Computed values

When tetragonal SiS2 in I-42d (+1.6% biaxial strain in the (001) plane) is calculated with revPBE+D3(BJ) (remark: doubtful: it relaxed to a cell whose proportions differ from the given one's by over 8%; without LO-TO splitting), the highest zone-center phonon is 554 cm-1. As measured, unstrained SiS2 (bulk chain structure of edge-sharing tetrahedra, Ibam) has a highest zone-centre phonon of 630 cm⁻¹ (Raman).

When LiGaSe2 in I-42d is calculated with DFT-PBE (remark: without LO-TO splitting), the highest zone-center phonon is 336 cm-1.

When CrTaO2S2 in Cmmm is calculated with MACE-MPA-0 (machine-learned potential) (remark: without LO-TO splitting), the highest zone-center phonon is 698 cm-1.

When carborundum in P-6m2 ((0001)-plane biaxial strain: +2.4%) is calculated with DFT (LDA) (remark: without LO-TO splitting), the highest zone-center phonon is 942 cm-1. Measurements on unstrained SiC (3-layer polytype, F-43m) find a highest zone-centre phonon of 795 cm⁻¹ (Raman).

We ran rSCAN on SiGe in Pmma (-1% biaxial strain in the (010) plane) (remark: without LO-TO splitting) and found that its highest zone-center phonon is 500 cm-1. Measurements on Si0.5Ge0.5 (diamond-type random alloy, Fd-3m) find a highest zone-centre phonon of 490 cm⁻¹ (film, 300 K, Raman scattering).

When rock-salt NaF in Fm-3m (+2% uniaxial strain along [110]) is calculated with MACE-MPA-0 (machine-learned potential) (remark: without LO-TO splitting), the highest zone-center phonon is 213 cm-1. When unstrained NaF (Fm-3m) is measured, the highest zone-centre phonon is 250.5 cm⁻¹.

We ran SevenNet-l3i5 (machine-learned potential) on CsRbSnCl6 in F-43m (remark: without LO-TO splitting) and found that its highest zone-center phonon is 274 cm-1.

We ran DFT-PBE on Hg2ZnTe3 in C2 (remark: without LO-TO splitting) and found that its highest zone-center phonon is 183 cm-1.